Calculated properties

IrRuNi2Si4 (#6) by PBEsol => near-Fermi-level density of states (DOS, window half-width ≈ 0.2 eV) 0.350 states/eV per atom
Pd by PBEsol => near-Fermi-level density of states (DOS, window half-width ≈ 0.2 eV) 2.127 states/eV per atom, ⟨v_F⟩ 2.969 10⁵ m/s, G_H 53.73 GPa, Young's modulus (Voigt–Reuss–Hill average) 148.2 GPa, C11 246.9 GPa, C12 184.3 GPa [experiment: shear modulus 50 GPa, Young's modulus 113 GPa (polycrystal, 291 K, cast, static or longitudinal vibrations), C11 221 GPa (fcc, single crystal), C12 176 GPa (single crystal, 300 K)]
CuSn2ZnO4 (#99), pressure: 0.5 GPa by r2SCAN+D3(BJ) => near-Fermi-level density of states (DOS, window half-width ≈ 0.2 eV) 0.206 states/eV per atom
AgCuMn2Sb2 (P-4m2) by PBEsol => near-Fermi-level density of states (DOS, window half-width ≈ 0.2 eV) 0.550 states/eV per atom, largest local spin magnetic moment μ_spin 3.527 μB
NaCr2S4 (P2/m) by PBE => near-Fermi-level density of states (DOS, window half-width ≈ 0.2 eV) 0.698 states/eV per atom, spin polarisation of the electronic states near the Fermi level 97.61 %, largest local spin magnetic moment μ_spin 2.681 μB
orthorhombic Cu2GeSe3 (#44), +1% biaxial (001) strain at constant perpendicular cell length by MS2 => near-Fermi-level density of states (DOS, window half-width ≈ 0.2 eV) 0.141 states/eV per atom
NdO (#225) by rSCAN (remark: doubtful) => near-Fermi-level density of states (DOS, window half-width ≈ 0.2 eV) 0.762 states/eV per atom, spin polarisation of the electronic states near the Fermi level 64.02 %
Ni2CuSn (#40) by PBEsol => near-Fermi-level density of states (DOS, window half-width ≈ 0.2 eV) 0.581 states/eV per atom